When the holmium osmium oxide Ho3OsO7 (space group C2221) is calculated with Boltzmann equation in the hybrid HSE06, the share of the lattice thermal conductivity that is tunnelling between modes at 300 K by the Boltzmann equation in HSE06 is 24.21 % and the mean width of the phonons, as a share of their frequency, in HSE06 at 300 K is 4.1 %.

We ran DFT (r2SCAN) on the Ti-Nb-Cd compound Ti2Nb3Cd5 (space group Amm2) and found that its volume is 19.4 Å³/atom.

When the cadmium platinum oxide CdPtO3 (space group Cmcm) (temperature: 300) is calculated with Boltzmann equation in PET-MAD, on a structure that the potential relaxed and DFT didn't, the mean lattice thermal conductivity at 300 K by the Boltzmann equation in a learned potential is 14.58 W/(m K), the lattice thermal conductivity in its best direction at 300 K by the Boltzmann equation in a learned potential is 25.70 W/(m K), the lattice thermal conductivity in its worst direction at 300 K by the Boltzmann equation in a learned potential is 4.90 W/(m K), the ratio of the best direction's lattice thermal conductivity to the worst's at 300 K by the Boltzmann equation in a learned potential is 5.25, the mean lattice thermal conductivity with one isotope of each element at 300 K by the Boltzmann equation in a learned potential is 14.88 W/(m K) and the mean width of the phonons, as a share of their frequency, at 300 K by the Boltzmann equation in a learned potential is 0.99 %.

We ran Boltzmann equation in r2SCAN on ZnGeTeO6 (space group P312) and found that its share of the lattice thermal conductivity that is tunnelling between modes at 300 K by the Boltzmann equation in r2SCAN is 3.19 %, its ratio of the best direction's lattice thermal conductivity to the worst's at 300 K by the Boltzmann equation in r2SCAN is 1.63, its lattice thermal conductivity in its worst direction at 300 K by the Boltzmann equation in r2SCAN is 5.48 W/(m K), its mean width of the phonons, as a share of their frequency, at 300 K by the Boltzmann equation in r2SCAN is 1.55 %, its mean lattice thermal conductivity at 300 K by the Boltzmann equation in r2SCAN is 7.78 W/(m K) and its mean lattice thermal conductivity in r2SCAN at 300 K in grains of 20 nm is 3.6 W/(m K).

When Fe6GeSi (space group P4/mmm) is calculated with DFT (r2SCAN), the volume is 11.6 Å³/atom.

We ran hybrid DFT (HSE06) on In7BiSb2Te6 (space group C2) and found that its volume is 36.4 Å³/atom.

We ran DFT (r2SCAN) on the calcium magnesium sulfide CaMgS2 (space group R-3m) and found that its formation energy is -2.04 eV/atom.

We ran AMSET without the carriers' screening of phonons (r2SCAN's bands fitted to HSE06's, with spin-orbit coupling) on SrBa2C4N2 (space group P21/c) (temperature: 900, bands: hse06, carriers: electrons, doping: 19) and found that its mobility of electrons at 900 K by AMSET is 2 cm²/(V s), its mobility of electrons at 900 K by AMSET along the second-best axis is 2 cm²/(V s), its share of polar phonons in the pure crystal's scattering of electrons at 900 K is 98 %, its rate at which polar phonons scatter electrons in the pure crystal at 900 K is 860.8 per ps, its mobility with 10¹⁹ electrons per cm³ at 900 K by AMSET is 2 cm²/(V s) and its conductivity with 10¹⁹ electrons per cm³ at 900 K by AMSET is 3 S/cm.

When FeAlB2O6 (space group R-3) is calculated with r2SCAN+U, the bulk modulus is 211 GPa.

When YSb2O4Cl (001) (space group P4212) is calculated with DFT (r2SCAN), the ionization potential is 6.46 eV.

When Cd2Mg2SeS3 (space group R3m) is calculated with DFT (r2SCAN), the volume is 24.8 Å³/atom.

We ran DFT (r2SCAN) on B2 nickel beryllide and found that its magnetic moment is 0.00 μB/atom.

We ran r2SCAN+rVV10 on CuSiPS (space group R3m) and found that its density is 3.66 g/cm³, its energy above competing phases is -6 meV/atom and its cohesive energy is 4.31 eV/atom.

When Ca2TeBr2 (space group R3m) is calculated with HSE06+D3, the calculated band gap is 2.81 eV.

We ran Boltzmann equation in r2SCAN+rVV10 on boron phosphide (BP) (space group P63mc) (temperature: 300) and found that its mean lattice thermal conductivity in r2SCAN with dispersion forces at 300 K is 354.1 W/(m K), its lattice thermal conductivity in its worst direction at 300 K by the Boltzmann equation in r2SCAN is 260.36 W/(m K), its ratio of the best direction's lattice thermal conductivity to the worst's at 300 K by the Boltzmann equation in r2SCAN is 1.54, its mean width of the phonons, as a share of their frequency, at 300 K by the Boltzmann equation in r2SCAN is 0.15 % and its share of the lattice thermal conductivity that is tunnelling between modes at 300 K by the Boltzmann equation in r2SCAN is 0.09 %. As measured, BP (F-43m) has a thermal conductivity of 490 W/(m K).

When the Pd-Cu-Zn-Al compound Pd2CuZn2Al (space group Pmc21) is calculated with DFT (r2SCAN), the ratio of the second-greatest to the greatest of the three principal plasma energies is 0.98, the share of sunlight that a flat surface absorbs is 21 %, the transmittance of daylight through a film 10 nm thick is 60 %, the plasmonic quality −ε1/ε2 at 800 nm is 4.42, the reflectance at 800 nm is 92 % and the contrast of the reflectance between polarisations at 800 nm is 0 points.

We ran DFT (r2SCAN) on Mo3GeSi5 (space group Fmm2) (spin-orbit: if heavy) and found that its resistivity at 300 K of a square wire 8 nm wide in r2SCAN, with any correction for spin-orbit coupling is 28.9 μΩ cm.

When the strontium tungsten oxide Sr2WO5 (space group Pnma) is calculated with r2SCANh, the calculated least direct gap is 4.21 eV, the calculated band gap with spin-orbit coupling is 4.16 eV, the density is 6.70 g/cm³ and the energy above competing phases is 13 meV/atom. Measurements on Sr2WO5 (Pna21) find a band gap of 4.0 eV (powder, UV-vis diffuse reflectance).

We ran DFT (r2SCAN) on the platinum sulfide Pt3S2 (space group R-3m) (wavelength: 633, thickness: 10) and found that its least plasma energy over polarisations is 1.83 eV, its ratio of the second-greatest to the greatest of the three principal plasma energies is 1, its reflectance at 633 nm is 54 %, its plasmonic quality −ε1/ε2 at 633 nm is 0.47, its lightness L* is 79 and its redness a* is -3.

When CsGe2Br5 (space group P1) is calculated with HSEsol, the volume is 34.4 Å³/atom.

When the scandium aluminum nitride ScAl2N3 (space group Pmn21) is calculated with DFT (r2SCAN), the static dielectric constant is 14.1.

When GaLiSi2SeS (space group P-3m1) is calculated with hybrid DFT (HSE06), the calculated least direct gap is 1.55 eV and the calculated band gap with spin-orbit coupling is 1.52 eV.

When the lanthanum indium nitride La2InN3 (space group C2/c) is calculated with r2SCANh, the formation energy is -1.02 eV/atom.

When the cerium hafnium tantalum oxide CeHfTaO6 (space group P312) is calculated with hybrid DFT (HSE06), the calculated least direct gap is 3.96 eV, the calculated band gap with spin-orbit coupling is 3.89 eV, the density is 7.79 g/cm³ and the energy above competing phases is 37 meV/atom.

When the lithium indium aluminum sulfide LiIn2Al3S8 (space group Imm2) (bands: hse06, direction: fastest, kelvin: 300, field: 100, length: 50) is calculated with ensemble Monte Carlo (on r2SCAN's valleys corrected by HSE06), the maximum drift velocity of electrons is 1.36 10⁷ cm/s, the field at which electrons reach 90% of their maximum velocity is 120 kV/cm, the fall of the electrons' velocity between the field of its maximum and twice that field is 15 %, the drift velocity of electrons at 100 kV/cm is 1.14 10⁷ cm/s, the mean energy of electrons at 100 kV/cm is 0.080 eV and the mean velocity of electrons over their first 50 nm at 100 kV/cm is 1.09 10⁷ cm/s.

We ran Boltzmann equation in r2SCAN on pyrite-type SnO2 (space group Pa-3) and found that its share of the lattice thermal conductivity that is tunnelling between modes at 300 K by the Boltzmann equation in r2SCAN is 1.64 %, its ratio of the best direction's lattice thermal conductivity to the worst's at 300 K by the Boltzmann equation in r2SCAN is 1.00, its lattice thermal conductivity in its worst direction at 300 K by the Boltzmann equation in r2SCAN is 19.92 W/(m K), its mean width of the phonons, as a share of their frequency, at 300 K by the Boltzmann equation in r2SCAN is 1.02 % and its mean lattice thermal conductivity in r2SCAN at 300 K is 19.9 W/(m K). Experimentally, SnO2 (P42/mnm) has a thermal conductivity of 30.3 W/(m K) (ceramic, 311 K, 98% SnO2, bulk density 6.62 g/cm3).

We ran DFT (r2SCAN) on the Ta-Ni-Ir compound TaNiIr (space group Pnma) and found that its formation energy is -0.52 eV/atom.

We ran DFT (r2SCAN) on the strontium nickel oxide Sr2NiO3 (space group Immm) and found that its density is 5.54 g/cm³, its energy above competing phases is -26 meV/atom and its cohesive energy is 5.19 eV/atom.

When BaCo2Ge2 (space group I4/mmm) (double counting: fixed, bands: r2scan, kelvin: 600, wavelength: 5000) is calculated with r2SCAN+DMFT at 600 K with a fixed double counting, the paramagnet's gap in DMFT's optics is 0.0 eV, the reflectance at 5000 nm by DMFT is 87 %, the absorption coefficient at 5000 nm by DMFT is 25.7 per μm, the weight of the conductivity under 0.5 eV by DMFT, as a share of the bands' is 95 %, the solar absorptance of a flat surface by DMFT is 51 % and the daylight transmittance of a metal's 10 nm film by DMFT is 31 %.

We ran DFT (r2SCAN) on YSr2Sb3Te8 (space group C2/m) and found that its electronic permittivity is 11.52.

We ran r2SCAN+rVV10 on the dysprosium scandium antimonide DyScSb2 (space group R-3m) and found that its volume is 27.2 Å³/atom.

We ran DFT (r2SCAN) on TaScCN (space group P4/mmm) and found that its magnetic moment is 0.00 μB/atom.